Computed values

[PET-MAD-S 1.6 (machine-learned potential)] LaYPtPd [Amm2] (remark: without LO-TO splitting): highest-frequency Γ mode without LO–TO splitting = 142 cm-1
[GW (G0W0 from r²SCAN)] Cs4RbCuO2Te [P4/mmm], +2.25% shear strain between [110] and [001]: theoretical bandgap energy = 1.71 eV
[LDA] ordered In0.6Al0.4P0.8Sb0.2 [R3m], on the lattice of In3Ga2P4Sb: theoretical bandgap energy = 0.00 eV
[r²SCAN] ordered Ba3In2As0.5P3.5 [P1]: reciprocal of the direction-averaged inverse hole effective mass = 0.424 m0, highest phonon frequency at q = 0 for the cell used in the calculation = 314.1 cm-1, mixing energy relative to Ba3In2P4 and Ba3In2As4 in the C2/c structure = -3.103 meV atom⁻¹
[LDA] Os3RuSe8 [R-3] (remark: doubtful: it includes the strain energy of another functional's geometry): mixing energy relative to RuSe2 and OsSe2 in the Pa-3 structure = -0.905 meV atom⁻¹
[PBEsol on HSE06 bands+SOC] wurtzite CdSe, -1.5% uniaxial strain along [11-20]: directionally averaged electron mobility at 300 K = 731.9 cm²/Vs, μe along the stress axis at 300 K = 719.6 cm²/Vs, mean electron mobility transverse to the applied stress at 300 K = 738.0 cm²/Vs, 300 K hole mobility μp, avg. over crystal directions = 47.45 cm²/Vs, hole mobility along the stress direction at 300 K = 75.01 cm²/Vs, mean hole mobility transverse to the applied stress at 300 K = 33.67 cm²/Vs; vs measured: unstrained CdSe (P63mc): hole mobility = 75 cm²/(V s) (300 K); unstrained CdSe (hexagonal (α), P63mc): electron mobility = 650 cm²/(V s)
[TPSS] Hf4RhCd [P4/mmm], on the lattice of Hf4RhIn: theoretical bandgap energy = 0.00 eV
[PBEsol] ScNi2B2 [C2/c]: density of states N(E) averaged over approximately EF ± 0.2 eV = 0.547 states/eV per atom, isotropic shear modulus μ (Hill approximation) = 59.37 GPa, Hill Young's modulus EH = 159.4 GPa, Hill-averaged Poisson ratio = 0.342, longitudinal sound velocity vl (polycrystalline) = 6.618 km s⁻¹, polycrystalline transverse sound velocity = 3.242 km s⁻¹
[PBEsol] Ti2IrRh3Sn2 [C222]: density of states N(E) averaged over approximately EF ± 0.4 eV = 0.568 states/eV per atom, isotropic shear modulus μ (Hill approximation) = 85.49 GPa, Hill Young's modulus EH = 226.4 GPa, highest phonon frequency at q = 0 for the cell used in the calculation = 297.2 cm-1, mixing energy relative to TiRh2Sn and TiIr2Sn in the I4/mmm structure = -4.602 meV atom⁻¹, Hill-averaged Poisson ratio = 0.324
[optB86b-vdW] AgNi4Sn [F-43m]: mean atomic volume = 13.3 Å³ per atom
[PBEsol] Al2InGaNSb3 [Amm2] (remark: without LO-TO splitting): highest-frequency Γ mode without LO–TO splitting = 882 cm-1
[HSE06+D3] Y2CBr2 [R-3m]: lowest optical phonon frequency at Γ (imaginary shown as negative) = 78.04 cm-1
[HSE06] NbSi5C4Ge2 [P3m1]: mean atomic volume = 13.5 Å³ per atom
[HSE06] L21 FeCo2Ge, +1.6% uniaxial strain along [111], other dimensions held: theoretical bandgap energy = 0.00 eV
[rev-vdW-DF2] CsPbSe3 [P-1]: theoretical minimum direct energy gap = 0.736 eV
[PBEsol] MgHf3N4 [Pm-3m]: electron-phonon resistivity at 300 K = 13.3 μΩ·cm
[PBEsol] NaHSe [P2_1/m]: heat of formation = -0.58 eV per atom; vs measured: NaHSe (II, R-3m): formation enthalpy = -27.8 kcal/mol
[r²SCAN] MgZrCuZn [F-43m]: lowest optical phonon frequency at Γ (imaginary shown as negative) = 124.0 cm-1
[r²SCAN+SOC] Lu2Rh3Ge [R-3m]: heat of formation = -0.96 eV per atom
[MS1] Co3N [P6_322], -1.5% biaxial strain in the (11-20) plane: magnetic moment per atom = 0.78 μB/atom
[OFR2] BaLaAgS3 [Cmcm]: theoretical minimum direct energy gap = 2.231 eV
[HISS] Pd2AgZn [Fm-3m]: mean atomic volume = 15.2 Å³ per atom
[PBEsol+DMFT] C54 TiSi2 [Fddd], -1.2% uniaxial strain along [001]: largest long-lived d-shell local moment in the paramagnetic state = 0.063 μB, max. instantaneous d moment = 1.637 μB, effective mass enhancement = 1.094
[N12] KTlS [P3m1]: mean atomic volume = 32.4 Å³ per atom
[r²SCAN] ZnSnP2 [P-4m2], -0.8% biaxial strain in the (001) plane: mean κ_lat (T = 300 K) = 48.86 W/m-K, κ_lat ⊥ c at 300 K = 50.13 W/m-K, c-axis lattice thermal conductivity at 300 K = 46.31 W/m-K, κl,avg (300 K, no isotope scattering) = 58.51 W/m-K; vs measured: unstrained ZnSnP2 (I-42d): thermal conductivity = 4.2 W/(m K) (polycrystal, 300 K, flash thermal diffusivity)
[HSE06] BaLaCoO4 [I4mm] (remark: doubtful: it relaxed to a cell whose proportions differ from the given one's by over 8%): mean atomic volume = 13.9 Å³ per atom
[SevenNet-0 (machine-learned potential)] Cd2Be2SSe3 [P3m1]: mean atomic volume = 22.4 Å³ per atom
[LDA] Ti2PtS4Se2 [P3m1] (remark: doubtful: it includes the strain energy of another functional's geometry): heat of formation = -1.05 eV per atom
[r²SCAN] WAl [P6_3/mmc], on the lattice of TaAl: mean distance to the closest neighbouring atom = 2.856 Å, W-site bond length averaged over the 12 nearest neighbours = 2.889 Å
[r²SCAN] WMo2Pt [Ama2], on the lattice of TiMo2Pt: density of states N(E) averaged over approximately EF ± 0.2 eV = 0.899 states/eV per atom
[r²SCAN+rVV10] NiCuTe [F-43m]: mean atomic volume = 16.3 Å³ per atom
[r²SCAN] ordered SrTe0.25Se0.75 [R-3m]: mass density = 4.569 g/cm³, mean distance to the closest neighbouring atom = 3.174 Å, unit-cell edge length a = 4.508 Å, length of lattice vector c = 44.29 Å, Te-site bond length averaged over the 6 nearest neighbours = 3.294 Å